First-principles data

Cd3Se2Te (space group Cmc21) (-1.2% uniaxial strain along [100]) was studied in DFT-PBEsol, where its unit-cell edge length a equals 13.03 Å, its lattice parameter b equals 7.648 Å, its lattice parameter c equals 7.203 Å, its density equals 5.764 g/cc, its average distance from each atom to its closest neighbor equals 2.660 Å and its d_min(Te–first shell) equals 2.796 Å. A sheet of Mo1 Re1 S2 Te2 (-1.2% uniaxial strain along a shortest lattice vector) was studied in DFT-PBEsol, where its unit-cell edge length a equals 3.202 Å, its lattice parameter b equals 5.747 Å, its average distance from each atom to its closest neighbor equals 2.483 Å, its vertical distance between the top and bottom atoms equals 3.634 Å, its d_min(Mo–first shell) equals 2.388 Å and its maximum distance from Mo to its first-shell neighbors equals 2.477 Å. Within DFT (r2SCAN), tetragonal P1 Sb1 Sr1 (space group P4/nmm, No. 129) (+2.4% biaxial strain in the (001) plane) is found to have a unit-cell edge length a of 4.552 Å, a lattice parameter c of 8.785 Å, a density of 4.384 g/cc, an average distance from each atom to its closest neighbor of 2.645 Å, a d_min(Sr–first shell) of 3.020 Å and a maximum distance from Sr to its first-shell neighbors of 3.308 Å. Within DFT (LDA), rhombohedral sodium yttrium fluoride (space group R3̄m, No. 166) is found to have a unit-cell edge length a of 3.833 Å, a lattice parameter c of 18.22 Å, a density of 4.038 g/cc, an average distance from each atom to its closest neighbor of 2.217 Å, a d_min(F–first shell) of 2.117 Å and a maximum distance from F to its first-shell neighbors of 2.718 Å. As measured, NaYF4 (β, fluorite structure, Fm-3m) has a density of 3.87 g/cm³ (298 K). hexagonal GST-147 was studied in rev-vdW-DF2, where its unit-cell edge length a equals 4.308 Å, its lattice parameter c equals 23.57 Å, its density equals 6.369 g/cc and its average distance from each atom to its closest neighbor equals 3.033 Å. Experiment gives GeSb4Te7 (P-3m1) a = 4.21, c = 23.65 Å (hexagonal) and a density of 6.503 g/cm³ (trigonal, calculated from lattice parameters). Within DFT-PBEsol, Ti2NF2Cl (space group Pmmm) (-1% uniaxial strain along [010]) is found to have a unit-cell edge length a of 3.033 Å, a lattice parameter b of 3.856 Å, a lattice parameter c of 6.717 Å, a density of 3.872 g/cc, an average distance from each atom to its closest neighbor of 2.056 Å and a d_min(F–first shell) of 1.945 Å. Within DFT-PBE, tetragonal Bi1 Ga1 Ge1 S4 (space group I4̄m2, No. 119) (at 1 GPa) is found to have a unit-cell edge length a of 5.444 Å, a lattice parameter c of 10.40 Å, a density of 5.167 g/cc, an average distance from each atom to its closest neighbor of 2.575 Å, a d_min(S–first shell) of 2.375 Å and a maximum distance from S to its first-shell neighbors of 2.729 Å. A sheet of WMoS4 was studied in DFT-PBEsol, where its unit-cell edge length a equals 3.144 Å, its lattice parameter b equals 5.446 Å, its average distance from each atom to its closest neighbor equals 2.394 Å and its vertical distance between the top and bottom atoms equals 3.126 Å. trigonal Cu3 Se2 Te1 (space group P3m1, No. 156) was studied in DFT-PBEsol, where its unit-cell edge length a equals 3.969 Å, its lattice parameter c equals 17.89 Å, its density equals 6.479 g/cc, its average distance from each atom to its closest neighbor equals 2.424 Å, its d_min(Cu–first shell) equals 2.355 Å and its maximum distance from Cu to its first-shell neighbors equals 2.682 Å. ZrSi (space group P63/mmc) was studied in DFT-PBEsol, where its unit-cell edge length a equals 3.690 Å, its lattice parameter c equals 6.802 Å, its density equals 4.940 g/cc, its average distance from each atom to its closest neighbor equals 2.726 Å, its d_min(Si–first shell) equals 2.726 Å and its maximum distance from Si to its first-shell neighbors equals 2.726 Å. Experiment gives ZrSi (B27 orthorhombic, Pnma) a density of 5.56 g/cm³. monoclinic Nb1 O8 Ti2 W1 (space group Pm, No. 6) was studied in DFT (r2SCAN), where its unit-cell edge length a equals 4.765 Å, its lattice parameter b equals 2.898 Å, its lattice parameter c equals 9.522 Å, its density equals 6.319 g/cc, its average distance from each atom to its closest neighbor equals 1.950 Å and its lattice angle β of the conventional cell equals 90.13 °. Within DFT-PBE, MoAg (space group Cmmm) (+1% biaxial strain in the (100) plane) (remark: doubtful) is found to have a unit-cell edge length a of 3.409 Å, a lattice parameter b of 4.079 Å, a lattice parameter c of 4.746 Å and a maximum distance from Ag to its first-shell neighbors of 3.129 Å. Within r2SCAN+D3(BJ), trigonal ordered WS₀.₅Se₁.₅ (space group P3m1, No. 156) is found to have a unit-cell edge length a of 3.263 Å, a lattice parameter c of 12.91 Å, a density of 8.881 g/cc, an average distance from each atom to its closest neighbor of 2.488 Å, a d_min(W–first shell) of 2.419 Å and a maximum distance from W to its first-shell neighbors of 2.529 Å. Within PBE+U, orthorhombic Eu3 Ge2 Pd4 Si2 (space group Immm, No. 71) is found to have a unit-cell edge length a of 4.303 Å, a lattice parameter b of 4.438 Å and a lattice parameter c of 24.80 Å. Within DFT-PBE, CuPt-ordered InP₀.₅As₀.₅ is found to have a unit-cell edge length a of 4.284 Å, a lattice parameter c of 21.00 Å, a density of 5.007 g/cc, an average distance from each atom to its closest neighbor of 2.602 Å, a d_min(P–first shell) of 2.579 Å and a maximum distance from P to its first-shell neighbors of 2.605 Å. Within PBE+U, MnFe2Ga3O9 (space group Cmcm) is found to have a unit-cell edge length a of 9.733 Å, a lattice parameter b of 5.597 Å and a lattice parameter c of 12.00 Å. hexagonal S2 Sn1 Ta1 (space group P6₃/mmc, No. 194) was studied in DFT-PBE, where its unit-cell edge length a equals 3.336 Å, its lattice parameter c equals 17.68 Å, its density equals 7.089 g/cc and its average distance from each atom to its closest neighbor equals 2.575 Å. Experimentally, it has a = 3.306, c = 17.442 Å (powder X-ray diffraction) and a density of 7.31 g/cm³ (density from cell, neutron powder diffraction). Within DFT-PBE, Y3Pd4 (space group R-3) is found to have a unit-cell edge length a of 13.27 Å, a lattice parameter c of 5.765 Å, a density of 7.849 g/cc, an average distance from each atom to its closest neighbor of 2.870 Å, a d_min(Y–first shell) of 2.868 Å and a maximum distance from Y to its first-shell neighbors of 3.490 Å. Within PBE+D3(BJ), hexagonal ordered In₀.₅Ga₀.₅Se (space group P6₃mc, No. 186) (-0.5% biaxial strain in the (0001) plane) is found to have a unit-cell edge length a of 3.870 Å, a lattice parameter c of 16.43 Å, a density of 5.337 g/cc, an average distance from each atom to its closest neighbor of 2.565 Å, a d_min(Ga–first shell) of 2.511 Å and a maximum distance from Ga to its first-shell neighbors of 2.615 Å. PtNiGe2 (space group P21/m) (+1.5% biaxial strain in the (001) plane) was studied in DFT-PBEsol, where its unit-cell edge length a equals 5.536 Å, its lattice parameter b equals 3.650 Å, its lattice parameter c equals 5.894 Å, its density equals 11.13 g/cc, its average distance from each atom to its closest neighbor equals 2.399 Å and its d_min(Pt–first shell) equals 2.500 Å. Within DFT-PBEsol, In2GaAlSb4 (space group P-4m2) is found to have a unit-cell edge length a of 4.477 Å, a lattice parameter c of 12.64 Å, a density of 5.331 g/cc, an average distance from each atom to its closest neighbor of 2.711 Å, a d_min(In–first shell) of 2.800 Å and a maximum distance from In to its first-shell neighbors of 2.803 Å. cubic ordered VCoSn₀.₂₅Si₀.₇₅ (space group P4̄3m, No. 215) was studied in DFT-PBE, where its unit-cell edge length a equals 5.518 Å, its density equals 6.349 g/cc and its average distance from each atom to its closest neighbor equals 2.362 Å. Within DFT-PBEsol, orthorhombic cesium lead bromide (-2.4% biaxial strain in the (001) plane) is found to have a unit-cell edge length a of 9.445 Å, a lattice parameter b of 4.433 Å, a lattice parameter c of 17.02 Å, a density of 5.405 g/cc, an average distance from each atom to its closest neighbor of 3.063 Å and a d_min(Br–first shell) of 2.858 Å. When CsPbBr3 (perovskite, Pnma) is measured, a = 5.874 Å (on the paper's own axes). When unstrained CsPbBr3 (orthorhombic, Pnma) is measured, the density is 4.87 g/cm³ (300 K). Within DFT-PBEsol, rhombohedral ordered CdS₀.₆Se₀.₄ (space group R3m, No. 160) is found to have a unit-cell edge length a of 4.195 Å, a lattice parameter c of 51.43 Å, a density of 5.186 g/cc, an average distance from each atom to its closest neighbor of 2.555 Å, a d_min(S–first shell) of 2.524 Å and a maximum distance from S to its first-shell neighbors of 2.547 Å. Within DFT-PBEsol, cubic ordered Cd₀.₇₅Hg₀.₂₅Te (space group P4̄3m, No. 215) (at 8 GPa) is found to have a unit-cell edge length a of 6.213 Å, a density of 7.259 g/cc, an average distance from each atom to its closest neighbor of 2.688 Å, a d_min(Hg–first shell) of 2.704 Å, a maximum distance from Hg to its first-shell neighbors of 2.704 Å and a volume strain ε_V of -12.75 %. Within DFT-PBE, monoclinic Hf2 Mo1 N6 Zr3 (space group Cm, No. 8) (-0.75% biaxial strain in the (100) plane) is found to have a unit-cell edge length a of 12.33 Å, a lattice parameter b of 3.098 Å, a lattice parameter c of 7.663 Å, a density of 9.751 g/cc, an average distance from each atom to its closest neighbor of 2.232 Å and a d_min(Hf–first shell) of 2.227 Å. A sheet of Pt1 Te1 was studied in DFT (r2SCAN), where its unit-cell edge length a equals 3.952 Å, its average distance from each atom to its closest neighbor equals 2.602 Å and its vertical distance between the top and bottom atoms equals 4.006 Å. WN2 (space group P63/mmc) (-1.2% uniaxial strain along [0001]) was studied in DFT-PBE, where its unit-cell edge length a equals 2.944 Å, its lattice parameter c equals 7.701 Å, its density equals 12.17 g/cc, its average distance from each atom to its closest neighbor equals 1.630 Å, its d_min(W–first shell) equals 2.096 Å and its maximum distance from W to its first-shell neighbors equals 2.096 Å. As measured, unstrained WN2 (hexagonal) has a density of 7700 kg/m³. Within PBE+U, Cu3Mn2VO6 (space group Cm) is found to have a unit-cell edge length a of 5.612 Å, a lattice parameter b of 3.010 Å, a lattice parameter c of 34.43 Å and a lattice angle β of the conventional cell of 93.70 °. Within DFT-PBE, orthorhombic Al2 Co1 Ni1 (space group Pmm2, No. 25) (+1% uniaxial strain along [001]) is found to have a unit-cell edge length a of 2.700 Å, a lattice parameter b of 3.625 Å, a lattice parameter c of 5.097 Å, a density of 5.712 g/cc, an average distance from each atom to its closest neighbor of 2.455 Å and a d_min(Al–first shell) of 2.445 Å. Within DFT-PBE, tetragonal ordered CsBr₀.₅I₀.₅ (space group P4/mmm, No. 123) (-1% biaxial strain in the (001) plane) is found to have a unit-cell edge length a of 4.478 Å, a lattice parameter c of 9.101 Å, a density of 4.301 g/cc, an average distance from each atom to its closest neighbor of 3.867 Å, a d_min(Br–first shell) of 3.834 Å and a maximum distance from Br to its first-shell neighbors of 3.834 Å. Within DFT-PBE, Pb2BiTaO6 (space group P4/mmm) is found to have a unit-cell edge length a of 4.270 Å, a lattice parameter c of 8.590 Å, a density of 9.545 g/cc, an average distance from each atom to its closest neighbor of 2.243 Å, a d_min(O–first shell) of 1.940 Å and a maximum distance from O to its first-shell neighbors of 2.135 Å.